* V2TiReS8 (Pmm2): rVV10 formation energy -1.00 eV/atom
* tetragonal Pb5CdSe3S3 (P4/mmm): LDA (remark: without LO-TO splitting) highest zone-center phonon frequency 198 cm-1
* orthorhombic MoRu3Ni2 (Amm2), +2% uniaxial strain along [100]: MACE-MPA-0 (machine-learned potential) energy relative to the unstrained cell 6.069 meV/atom, uniaxial stress, positive in tension 7.234 GPa
* rhombohedral Ta6Al7 (R-3m): PBEsol formation energy -0.24 eV/atom
* tetragonal MgAg2TiSe4 (I-4): r²SCAN+D3(BJ) volume 25.6 Å³/atom
* orthorhombic YCo3Si2 (Imma): PBE largest spin moment on one atom 0.000 μB
* monoclinic CoAg3Au2Sn8 (Pm): r2SCAN density 8.970 g/cm³, mean distance to the nearest neighbour 2.732 Å, lattice constant a 7.717 Å, lattice constant b 4.388 Å, lattice constant c 9.734 Å, β of the conventional cell 104.2 °
* triclinic AgBiS (P1): TM (remark: doubtful: it includes the strain energy of another functional's geometry) formation energy -0.02 eV/atom
* wurtzite-stannite Ag2HgSnSe4, -1% uniaxial strain along [001]: MACE-MPA-0 (machine-learned potential) volume 29.2 Å³/atom; vs observed: unstrained Ag2HgSnSe4 (Pmn21): volume 27.13 Å³/atom (diffraction)
* orthorhombic Fe7Ni (Pmmm), -1% biaxial strain in the (100) plane: PBEsol volume 10.9 Å³/atom
* orthorhombic CdSnO2 (Pmm2), at 4 GPa: r²SCAN+D3(BJ) longest distance from O to its first shell of neighbours 2.253 Å, change in volume -6.630 %
* monoclinic InB3N2P2 (Pm): PET-MAD-S 1.6 (machine-learned potential) (remark: without LO-TO splitting) highest zone-center phonon frequency 1168 cm-1
* full-Heusler MnPd2Sb: LDA density of states within about 0.2 eV of the Fermi level 0.451 states/eV per atom, mean Fermi velocity 5.256 10⁵ m/s, spin polarisation near the Fermi level -17.46 %, largest spin moment on one atom 3.860 μB; vs observed: ordered moment 4.4 μB (for Mn, magnetic and neutron diffraction study)
* rhombohedral AgInSe2 (R3m): HSE12 calculated band gap 0.00 eV; vs observed: AgInSe2 (chalcopyrite, I-42d): band gap 1.24 eV
* tetragonal TaAg8 (I4/mmm), -0.8% biaxial strain in the (001) plane: PET-OMat-S (machine-learned potential) energy relative to the unstrained cell 0.039 meV/atom, mean in-plane stress, positive in tension -0.102 GPa
* NaSrSb (P63/mmc): MACE-MPA-0 (machine-learned potential) elastic constant C11 34.12 GPa, elastic constant C12 40.47 GPa, elastic constant C13 9.13 GPa, elastic constant C33 54.58 GPa, elastic constant C44 14.85 GPa